Calculated properties

Task: estimate the DFT-r2SCAN result for monoclinic CdK2Cl4 (space group C2/m).
Answer: volume 27.3 Å³ per atom

Q: What does DFT-r2SCAN give for Zn2Cd3HgS4Se2 (space group P1)?
A: The volume is 24.5 Å³ per atom.

Q: What does DFT-HSE06 give for Zr2CoNiGe2 (space group Pmc21)?
A: The volume is 15.3 Å³ per atom.

Q: What does DFT-HSE06 give for monoclinic Pd2RhNi7 (space group C2)?
A: The volume is 12.7 Å³ per atom.

Q: What does DFT-PBEsol give for tetragonal AgAuMg2Ba (space group I4mm)?
A: The volume is 25.0 Å³ per atom.

Task: estimate the PET-OMAD-S (machine-learned potential) result for AlB2-type Zn2Sc.
Answer: volume 16.7 Å³ per atom

Task: estimate the DFT (LDA) result for monoclinic BiSbSSe2 (space group P2/m).
Answer: volume 25.3 Å³ per atom

Q: What does DFT-PBEsol give for orthorhombic In5P3Sb2 (space group Imm2)?
A: The volume is 28.8 Å³ per atom.

Q: What does SevenNet-l3i5 (machine-learned potential) give for tetragonal Zn2OSe (space group I-42d)?
A: The volume is 17.3 Å³ per atom.

Q: What does DFT-HSE06 give for tetragonal Ag2LiPSe4 (space group I-42m)?
A: The volume is 25.0 Å³ per atom.

Q: What does r²SCAN+D3(BJ) give for monoclinic SiGeS4 (space group P21)?
A: The volume is 23.6 Å³ per atom.

Q: What does MACE-MPA-0 (machine-learned potential) give for cubic AuPtScMg (space group F-43m)?
A: The volume is 17.9 Å³ per atom.

Task: estimate the DFT-PBEsol result for In3Al2P5 (space group C2/m).
Answer: volume 18.6 Å³ per atom

Task: estimate the DFT-PBEsol result for orthorhombic V2TaHfGe2 (space group Cmcm).
Answer: volume 15.6 Å³ per atom

Task: estimate the DFT-PBEsol result for Nb4ZnC2P (space group Amm2).
Answer: volume 13.8 Å³ per atom

Q: What does DFT-HSE06 give for rhombohedral InMgAsSe (space group R3m)?
A: The volume is 27.6 Å³ per atom.

Q: What does MACE-MPA-0 (machine-learned potential) give for hexagonal LuRbO2 (space group P63/mmc)?
A: The volume is 16.5 Å³ per atom.
In the lab, LuRbO2 (R-3m) shows a volume of 15.98 Å³/atom (diffraction).

Task: estimate the DFT-r2SCAN result for tetragonal Al2NiRh3 (space group P4/mmm).
Answer: volume 13.0 Å³ per atom

Q: What does MACE-MPA-0 (machine-learned potential) give for orthorhombic hafnium germanate (space group Cmmm)?
A: The volume is 11.2 Å³ per atom.
Experiment gives HfGeO4 (I41/a) a volume of 10.34 Å³/atom (diffraction).

Task: estimate the DFT-r2SCAN result for monoclinic In2TlAu3Ba (space group Pm).
Answer: volume 25.0 Å³ per atom

Q: What does vdW-DF-cx give for Cu2ZnSnS4 (space group I-42m)?
A: The volume is 20.1 Å³ per atom.
Experiment gives Cu2ZnSnS4 (I-4) a volume of 20.02 Å³/atom (293 K, diffraction).

Task: estimate the r²SCAN+D3(BJ) result for monoclinic Ga5InTe3Se3 (space group Cm).
Answer: volume 28.6 Å³ per atom

Q: What does DFT-r2SCAN give for orthorhombic Cd4SiGeSe8 (space group Amm2)?
A: The volume is 28.5 Å³ per atom.

Task: estimate the DFT-PBEsol result for tetragonal Rh5CoMn2Ti8 (space group I4/mmm).
Answer: volume 13.8 Å³ per atom